Within PET-MAD-S 1.6 (machine-learned potential), In2Al2N3Sb [Cm] is found to have a lowest Γ-point phonon frequency excluding acoustic modes (imaginary reported as negative) of 75.27 cm^-1.
Pt5Tl [Cmmm] was studied in PET-OMAD-S (machine-learned potential), where its lowest Γ-point phonon frequency excluding acoustic modes (imaginary reported as negative) equals 81.64 cm^-1.
Within r2SCAN, Sr2ZnO2Br2 [C2/m] (+1% biaxial strain in the (100) plane) is found to have a lowest Γ-point phonon frequency excluding acoustic modes (imaginary reported as negative) of 59.06 cm^-1, a one-third of the trace of the high-frequency dielectric tensor of 3.474 and a direction-averaged n(0) of 1.864.
Within SevenNet-l3i5 (machine-learned potential), Y6N3S2O [C2/m] is found to have a lowest Γ-point phonon frequency excluding acoustic modes (imaginary reported as negative) of 100.2 cm^-1.
Within PBEsol, yttrium nickel telluride (Y2Ni2Te) [P-6m2] ((0001)-plane biaxial strain: +2%, cell clamped out of plane) is found to have a lowest Γ-point phonon frequency excluding acoustic modes (imaginary reported as negative) of 77.85 cm^-1.
Within PBEsol, silver diphosphide [P21/c] (+1% biaxial strain parallel to (100)) is found to have a lowest Γ-point phonon frequency excluding acoustic modes (imaginary reported as negative) of 56.59 cm^-1, a mean phonon thermal conductivity κ_ph at a temperature of 300 K of 1.383 W/m·K and a mean phonon thermal conductivity κ_ph at 300 K, excluding phonon-isotope scattering of 1.384 W/m·K. Experimentally, unstrained AgP2 (P21/c) has a thermal conductivity of 1.2 W/(m K) (polycrystal, 295 K, less the electrons' part, lattice part of the measured thermal conductivity).
RuCu2Al2 intermetallic [P3m1] was studied in PET-MAD-S 1.6 (machine-learned potential), where its lowest Γ-point phonon frequency excluding acoustic modes (imaginary reported as negative) equals 128.3 cm^-1.
titanium tin oxide (TiSnO4) [I41/amd] was studied in PBEsol, where its lowest Γ-point phonon frequency excluding acoustic modes (imaginary reported as negative) equals -107.8 cm^-1.
calcium zirconium selenide (Ca6ZrSe8) [Fm-3m] was studied in PET-OMat-S (machine-learned potential), where its lowest Γ-point phonon frequency excluding acoustic modes (imaginary reported as negative) equals 73.99 cm^-1.
lanthanum silver gold silicide (La2Ag3AuSi4) [C222] (at a pressure of 1.5 GPa) was studied in PBEsol, where its lowest Γ-point phonon frequency excluding acoustic modes (imaginary reported as negative) equals 76.81 cm^-1.
ordered KMg0.5Cd0.5Sb [P-4m2] was studied in PET-OMAD-S (machine-learned potential), where its lowest Γ-point phonon frequency excluding acoustic modes (imaginary reported as negative) equals 56.93 cm^-1, its mean phonon thermal conductivity κ_ph at a temperature of 300 K equals 1.710 W/m·K, its basal-plane (⊥ c) lattice thermal conductivity at T = 300 K equals 2.162 W/m·K, its c-axis lattice thermal conductivity at 300 K equals 0.807 W/m·K and its mean phonon thermal conductivity κ_ph at 300 K, excluding phonon-isotope scattering equals 1.724 W/m·K.
Within r2SCAN, strontium lead phosphide (SrPbP) [P4/nmm] (at a pressure of 3 GPa) is found to have a lowest Γ-point phonon frequency excluding acoustic modes (imaginary reported as negative) of 40.59 cm^-1.
Within PBEsol, Hg2Zn4S5Se [R3m] (+1% biaxial strain in the (0001) plane) is found to have a lowest Γ-point phonon frequency excluding acoustic modes (imaginary reported as negative) of 21.91 cm^-1.
carborundum [Imm2] (at a pressure of 16 GPa) was studied in GFN1-xTB (tight binding), where its lowest Γ-point phonon frequency excluding acoustic modes (imaginary reported as negative) equals 284.8 cm^-1.
Within r2SCAN, ordered Mg0.5Zn0.5Ga3 [P4/mmm] is found to have a lowest Γ-point phonon frequency excluding acoustic modes (imaginary reported as negative) of 24.64 cm^-1.
Nb5VMo2 intermetallic [C2] was studied in r2SCAN, where its lowest Γ-point phonon frequency excluding acoustic modes (imaginary reported as negative) equals 150.8 cm^-1.
Within r2SCAN, CaLaAgGa [F-43m] is found to have a lowest Γ-point phonon frequency excluding acoustic modes (imaginary reported as negative) of 70.76 cm^-1.
In3AuSb4 [I-42m] was studied in MACE-MPA-0 (machine-learned potential), where its lowest Γ-point phonon frequency excluding acoustic modes (imaginary reported as negative) equals 40.84 cm^-1.
Within r2SCAN, Na2SiSeO6 [R3] is found to have a lowest Γ-point phonon frequency excluding acoustic modes (imaginary reported as negative) of 204.8 cm^-1, a one-third of the trace of the high-frequency dielectric tensor of 3.050, a direction-averaged n(0) of 1.746 and a birefringence (n_e − n_o) of -0.204.
L12 TiPd3 (ε_[111] = -1.5%, uniaxial) was studied in r2SCAN, where its lowest Γ-point phonon frequency excluding acoustic modes (imaginary reported as negative) equals 136.0 cm^-1.
Within PET-OMAD-S+D3(BJ) (machine-learned potential), As4S3O [P1] (-1.5% biaxial strain in the (001) plane) is found to have a lowest Γ-point phonon frequency excluding acoustic modes (imaginary reported as negative) of 46.35 cm^-1.
B2NP [P-4m2] (at a pressure of 2 GPa) was studied in PBEsol, where its lowest Γ-point phonon frequency excluding acoustic modes (imaginary reported as negative) equals 255.8 cm^-1, its mean phonon thermal conductivity κ_ph at a temperature of 300 K equals 104.6 W/m·K, its basal-plane (⊥ c) lattice thermal conductivity at T = 300 K equals 114.4 W/m·K, its c-axis lattice thermal conductivity at 300 K equals 85.01 W/m·K and its mean phonon thermal conductivity κ_ph at 300 K, excluding phonon-isotope scattering equals 111.0 W/m·K.
Within PBEsol, CdZn2SSe2 [Imm2] is found to have a lowest Γ-point phonon frequency excluding acoustic modes (imaginary reported as negative) of 49.78 cm^-1, a mean phonon thermal conductivity κ_ph at a temperature of 300 K of 9.215 W/m·K and a mean phonon thermal conductivity κ_ph at 300 K, excluding phonon-isotope scattering of 9.505 W/m·K.
magnesium rhodium lead silicide (Mg4Rh4PbSi3) [I4mm] was studied in PET-MAD-S 1.6 (machine-learned potential), where its lowest Γ-point phonon frequency excluding acoustic modes (imaginary reported as negative) equals 74.34 cm^-1.
lanthanum gold oxide (LaAuO2) [R-3m] was studied in revPBE0, where its lowest Γ-point phonon frequency excluding acoustic modes (imaginary reported as negative) equals 83.21 cm^-1.
calcium magnesium telluride (Ca2MgTe3) [P-3m1] was studied in r2SCAN+D4, where its lowest Γ-point phonon frequency excluding acoustic modes (imaginary reported as negative) equals 66.75 cm^-1, its one-third of the trace of the high-frequency dielectric tensor equals 6.383, its direction-averaged n(0) equals 2.526 and its birefringence (n_e − n_o) equals 0.006.
magnesium yttrium silicide (Mg2YSi2) [P4/mmm] (-0.8% biaxial strain parallel to (001)) was studied in HSEsol, where its lowest Γ-point phonon frequency excluding acoustic modes (imaginary reported as negative) equals 156.3 cm^-1.
Within PBEsol, scandium gallium oxide (ScGaO3) [R32] is found to have a lowest Γ-point phonon frequency excluding acoustic modes (imaginary reported as negative) of 170.6 cm^-1, a one-third of the trace of the high-frequency dielectric tensor of 4.666, a mean phonon thermal conductivity κ_ph at a temperature of 300 K of 7.412 W/m·K, a basal-plane (⊥ c) lattice thermal conductivity at T = 300 K of 7.559 W/m·K, a c-axis lattice thermal conductivity at 300 K of 7.120 W/m·K and a mean phonon thermal conductivity κ_ph at 300 K, excluding phonon-isotope scattering of 7.432 W/m·K.
Within PBEsol, SrGeP2O8 [C2/m] (+0.5% uniaxial strain along [010]) is found to have a lowest Γ-point phonon frequency excluding acoustic modes (imaginary reported as negative) of 38.08 cm^-1, a one-third of the trace of the high-frequency dielectric tensor of 3.019 and a direction-averaged n(0) of 1.737.
Within HSE06+D3(BJ), ordered NbOI0.5Br1.5 [P1] (+3% uniaxial deformation along [010], cell otherwise fixed) is found to have a lowest Γ-point phonon frequency excluding acoustic modes (imaginary reported as negative) of 64.91 cm^-1.
Within r2SCAN, ordered InP0.8Sb0.2 [Cm] (ε_[100] = +1%, uniaxial) is found to have a lowest Γ-point phonon frequency excluding acoustic modes (imaginary reported as negative) of 44.26 cm^-1.
Within HSE06, Ca2AuO2Br [R-3m] is found to have a lowest Γ-point phonon frequency excluding acoustic modes (imaginary reported as negative) of 68.55 cm^-1.